We ran the RPA on formation and cohesion (on PBEsol's orbitals) on Al3 Ti2 [P4/m, #83] (remark: from hcp Ti) and found that its RPA energy of formation ΔEf is -0.42 eV atom⁻¹. When SrMg2Al2N4 [Cm] is calculated with the RPA on formation and cohesion (on PBEsol's orbitals), the RPA energy of formation ΔEf is -1.19 eV atom⁻¹ and the cohesive energy in the random-phase approximation is 4.52 eV atom⁻¹. When ordered LaSb0.5As0.5 [R-3m, #166] is calculated with the RPA on formation and cohesion (on PBEsol's orbitals), the RPA energy of formation ΔEf is -1.51 eV atom⁻¹. We ran the RPA on formation and cohesion (on PBEsol's orbitals) on Ni1 P1 Rh1 [P-62m, #189] and found that its RPA energy of formation ΔEf is -0.55 eV atom⁻¹. When Ti2Al [P63/mmc] is calculated with the RPA on formation and cohesion (on PBEsol's orbitals) (remark: from hcp Ti), the RPA energy of formation ΔEf is -0.31 eV atom⁻¹. When Bi1 Sr2 [I4/mmm, #139] is calculated with the RPA on formation and cohesion (on PBEsol's orbitals), the RPA energy of formation ΔEf is -0.88 eV atom⁻¹ and the cohesive energy in the random-phase approximation is 2.71 eV atom⁻¹. In the lab, Sr2Si (Pnma) shows a formation enthalpy of -119.1 kJ/mol (powder, 298 K, Knudsen effusion mass spectrometry and weight loss). When orthorhombic Sr2Si is calculated with the RPA on formation and cohesion (on PBEsol's orbitals), the RPA energy of formation ΔEf is -0.42 eV atom⁻¹ and the cohesive energy in the random-phase approximation is 2.87 eV atom⁻¹. When In1 Pt1 [P6/mmm, #191] is calculated with the RPA on formation and cohesion (on PBEsol's orbitals) (remark: from fcc In), the RPA energy of formation ΔEf is -0.55 eV atom⁻¹. When L12 Pd3Sn is calculated with the RPA on formation and cohesion (on PBEsol's orbitals) (remark: from white Sn), the RPA energy of formation ΔEf is -0.58 eV atom⁻¹. When Li3N (P6/mmm) is measured, the formation enthalpy is -164.56 kJ/mol (298 K). We ran the RPA on formation and cohesion (on PBEsol's orbitals) on Li3N [P6/mmm] and found that its RPA energy of formation ΔEf is -0.43 eV atom⁻¹ and its cohesive energy in the random-phase approximation is 2.73 eV atom⁻¹. We ran the RPA on formation and cohesion (on PBEsol's orbitals) on half-Heusler YPtSb and found that its RPA energy of formation ΔEf is -1.30 eV atom⁻¹. When Y2AlGe2 [Immm] is calculated with the RPA on formation and cohesion (on PBEsol's orbitals), the RPA energy of formation ΔEf is -0.83 eV atom⁻¹ and the cohesive energy in the random-phase approximation is 4.54 eV atom⁻¹.